Simulation summary

We ran RPBE on the (10-10) surface of Zr5CuSn3 (P63/mcm) and found that its H adsorption energy (RPBE) is -0.94 eV, its *OH adsorption energy ΔE from RPBE is -1.77 eV and its energy of adsorption of H minus that of OH using the Hammer–Hansen–Nørskov revised PBE (RPBE) functional is 0.83 eV.
When the (1 1 1) facet of Pd3Au5 (Cmmm) is calculated with RPBE, the surface energy γ is 0.88 J/m².
We ran r2SCAN meta-GGA on FeCo4Ga (P3m1) and found that its maximum local moment m_max is 3.00 μB, its net magnetization is 1.67 T, its abs(P(EF)) is 59 % and its energy change from FM to the most stable non-FM ordering is 83 meV per magnetic atom.
We ran r2SCAN meta-GGA on PrTiN2 (R-3m) (remark: 4f levels left out) and found that its computed E_gap is 0.00 eV.
When Ag2HgGeTeSe3 (P1) is calculated with r2SCAN+rVV10, the heat of formation is -0.19 eV/atom.
We ran r2SCAN meta-GGA on Cu2Ga2Te3Se (C2) and found that its K0 is 58 GPa.
When BaTl2Sb (P4/mmm) is calculated with r2SCAN+rVV10, harmonic, the r2SCAN wavenumber of the lowest Γ-point optical phonon (negative when imaginary) is -74 cm⁻¹, the r2SCAN wavenumber of the highest optical mode at Γ excluding the non-analytical term is 112 cm⁻¹, the lowest r2SCAN vibrational frequency among modes that double the unit cell (negative for an imaginary mode) is -30 cm⁻¹, the frequency of the most unstable phonon mode from r2SCAN (negative, or 0 if all modes are stable) is -74 cm⁻¹ and the max. phonon freq. (r2SCAN) is 122 cm⁻¹.
Experiment gives BaZnOS (Cmcm) a band gap of 3.9 eV (powder, diffuse reflectance). We ran HSE06 hybrid DFT on BaZnOS (Cmcm) and found that its computed E_gap is 3.41 eV.
We ran r2SCAN (on a learned potential's structures, which DFT didn't relax again where its forces were small, with any size correction from that potential's own relaxations) on ScCrO3 (Pnma) and found that its diffusion barrier of interstitial copper along the most favourable path is 0.331 eV.
When Ca8Y7Bi8SbSe32 (C2/m) is calculated with HSEsol, the magnetic moment per atom is 0.00 μ_B/atom.
We ran r2SCAN meta-GGA on YFe2Ge2 (I4/mmm) and found that its heat of formation is -0.47 eV/atom.
When Ti5Ge4 (Pnma) is calculated with r2SCAN meta-GGA, the heat of formation is -0.74 eV/atom.
When the (1 1 0) facet of Nb3W5 (Im-3m) is calculated with r2SCAN meta-GGA, the surface energy γ is 3.09 J/m².
We ran HSE06 hybrid DFT on kesterite Cu2BeSnS4 and found that its computed E_gap is 1.77 eV.
We ran r2SCAN meta-GGA on Ti3Ge2 (P4/mbm) (nonmagnetic calculation) and found that its volume is 16.0 Å³ per atom.
When KDyO2 (R-3m) is calculated with r2SCAN meta-GGA, the heat of formation is -3.04 eV/atom.